DFT results

* tantalum(IV) sulfide (space group Fmm2): vdW-DF-cx atomic volume 19.2 Å³ per atom [observed: TaS2 (P63/mmc): volume 19.18 Å³/atom (diffraction)]
* ZnBi$_2$Se$_4$ (space group R3m): r²SCAN+D3(BJ) atomic volume 29.0 Å³ per atom
* InGa$_7$Se$_7$S (space group P3m1), under 6 GPa: PET-OMat-S+D3(BJ) (machine-learned potential) atomic volume 21.7 Å³ per atom
* LuWO$_4$ (space group I4$_1$/a): PBEsol atomic volume 11.8 Å³ per atom
* Ti$_6$Al$_2$O (space group P$\bar{3}$m1), under 9 GPa: LAK atomic volume 14.6 Å³ per atom
* HoAs$_2$O$_4$Cl (space group P4/mmm): PBEsol atomic volume 13.6 Å³ per atom
* Li$_2$SiSe$_3$ (space group Cc): PBEsol atomic volume 22.5 Å³ per atom
* Ba4SnGe3O12 (space group P1), +1% biaxial strain in the (001) plane: PET-OMAD-S (machine-learned potential) atomic volume 17.3 Å³ per atom
* Pt$_3$AuPd$_2$Cu$_6$ (space group I4mm), -1.5% (100) biaxial strain: PBEsol atomic volume 13.2 Å³ per atom
* PtNi$_7$ (space group P$\bar{6}$m2), -2.4% (0001) biaxial strain: MEAM (force field) atomic volume 11.1 Å³ per atom
* V$_2$MnIr$_9$ (space group P4/mmm): HSE06 (remark: not the ground state) atomic volume 13.8 Å³ per atom
* Sr2TeSeV4O16 (space group C2/m), at 3 GPa: r2SCAN atomic volume 14.1 Å³ per atom
* ZrNi2Al5 (space group I4/mmm): SG4 atomic volume 14.4 Å³ per atom
* AgPS (space group Pnma): PET-OMAD-S (machine-learned potential) atomic volume 20.1 Å³ per atom
* SrCaIrAuIn$_4$ (space group P1), -1% (001) biaxial strain: r2SCAN atomic volume 23.7 Å³ per atom
* BeAs2 (space group C2/c): HSE06 atomic volume 18.7 Å³ per atom
* Ba$_2$MgCd$_4$Al$_3$ (space group P$\bar{4}$m2): r2SCAN atomic volume 26.6 Å³ per atom
* In$_2$AlN$_3$ (space group P3m1), +0.5% uniaxial deformation along [0001]: LDA atomic volume 13.6 Å³ per atom
* Au$_2$InBS$_4$ (space group I$\bar{4}$): HSE06 atomic volume 19.8 Å³ per atom
* LaHfSbO$_6$ (space group P312): HSE06 atomic volume 14.3 Å³ per atom
* Ca$_3$Ni$_8$In (space group R3m): PBEsol atomic volume 14.3 Å³ per atom
* Nb2W3Mo4 (space group P-3m1): MACE-MPA-0 (machine-learned potential) atomic volume 16.3 Å³ per atom
* Ba3In2P4 (space group C2/c): PBEsol atomic volume 29.2 Å³ per atom
* TiV$_4$Pt$_3$ (space group Cmmm): PBEsol atomic volume 14.0 Å³ per atom